First-principles data

| compound | space group | system | theory | remark | highest optical phonon frequency at Γ [cm⁻¹] | observed |
|---|---|---|---|---|---|---|
| B2 RuTi | - | (001) biaxial strain, ε∥ = +1%, ε⊥ = 0 | MACE-MPA-0 (machine-learned potential) | without LO-TO splitting | 199 | - |
| rock-salt CaSe | Fm-3m, no. 225 | +1% equibiaxial strain in (001) | DFT-PBEsol | without LO-TO splitting | 187 | unstrained CaSe (Fm-3m): highest zone-centre phonon 168 cm⁻¹ (single crystal, infrared reflection) |
| CdZnS2 | P-4m2 | at 0.5 GPa | DFT-PBEsol | without LO-TO splitting | 310 | - |
| ordered In0.75Al0.25P | P3m1, no. 156 | - | PET-OMAD-S (machine-learned potential) | without LO-TO splitting | 418 | - |
| Lu | P63/mmc, no. 194 | at 0.5 gigapascals | DFT-PBEsol | without LO-TO splitting | 129 | - |
| Al2AsSb | P-4m2 | - | PET-OMat-S (machine-learned potential) | without LO-TO splitting | 349 | - |
| ZrVC2 | P4/mmm | - | DFT-r2SCAN | without LO-TO splitting | 729 | - |
| ω-Ti | - | - | DFT (LDA) | without LO-TO splitting | 225 | - |
| tetragonal ZnF2 | - | - | PET-OMAD-S (machine-learned potential) | without LO-TO splitting | 501 | highest zone-centre phonon 522 cm⁻¹ (polarized Raman scattering at room temperature) |
| tetragonal ZrH2 | - | at 15 gigapascals | DFT-PBEsol | without LO-TO splitting | 1407 | - |
| Al3CuCo | P3m1, no. 156 | - | DFT-PBEsol | without LO-TO splitting | 387 | - |
| cubic RuSe2 | - | at 4.5 gigapascals | PET-OMAD-S (machine-learned potential) | without LO-TO splitting | 287 | - |
| rock-salt LaS | Fm-3m, no. 225 | -1.6% equibiaxial strain in (001) | DFT-PBE | without LO-TO splitting | 274 | - |
| Ni2TiB | Fm-3m, no. 225 | - | DFT-PBEsol | without LO-TO splitting | 315 | - |
| CdZnTe2 | P-4m2 | - | PET-OMAD-S (machine-learned potential) | without LO-TO splitting | 184 | - |
| 3C-SiC | - | - | DFT-PBEsol | without LO-TO splitting | 786 | highest zone-centre phonon 797.5 cm⁻¹ (3C (zinc blende), 292 K, FTIR reflectance) |
| rhombohedral YOF | - | - | DFT-PBEsol | without LO-TO splitting | 483 | - |
| TaSi2C3 | I-4m2, no. 119 | - | DFT-PBEsol | without LO-TO splitting | 792 | - |
| Cu2AgNi | I4/mmm, no. 139 | - | MACE-MPA-0 (machine-learned potential) | without LO-TO splitting | 219 | - |
| rock-salt TiC | - | - | AM05 | without LO-TO splitting | 546 | - |
| ordered Zr0.75Hf0.25 | Pm-3m, no. 221 | - | revPBE | without LO-TO splitting | 164 | - |
| SnKSb | P63mc, no. 186 | - | rev-vdW-DF2 | without LO-TO splitting | 169 | - |
| SrSi2 | P6/mmm, no. 191 | - | MACE-MPA-0 (machine-learned potential) | without LO-TO splitting | 289 | - |
| HfTiCN | P3m1, no. 156 | - | DFT-PBEsol | without LO-TO splitting | 720 | - |
| rock-salt HfC | Fm-3m, no. 225 | - | DFT-PBEsol | without LO-TO splitting | 454 | - |
| rutile RuO2 | - | - | DFT (LDA) | without LO-TO splitting | 755 | highest zone-centre phonon 716 cm⁻¹ (rutile, single crystal, B2g, highest of Raman-active modes only, Raman scattering) |
| Nb2Ta | Fd-3m, no. 227 | - | WC | without LO-TO splitting | 363 | - |
| Ti3WAl2C2 | P3m1 | - | DFT-r2SCAN | without LO-TO splitting | 681 | - |
| Ru2GeTi | P4/mmm, no. 123 | - | DFT-PBEsol | without LO-TO splitting | 316 | - |
| NaNCSe | R3m, no. 160 | - | DFT-PBEsol | without LO-TO splitting | 2045 | NaNCSe (Pnma): highest zone-centre phonon 2101 cm⁻¹ (powder, Raman) |
| NiRuAl | P3m1 | on the lattice of NiCuAl | MACE-MPA-0 (machine-learned potential) | without LO-TO splitting | 376 | - |
| rhombohedral NbLiO3 | R3c, no. 161 | at 8 gigapascals | DFT-PBEsol | without LO-TO splitting | 900 | NbLiO3 (R-3) at ambient pressure: highest zone-centre phonon 738 cm⁻¹ (powder, Raman scattering) |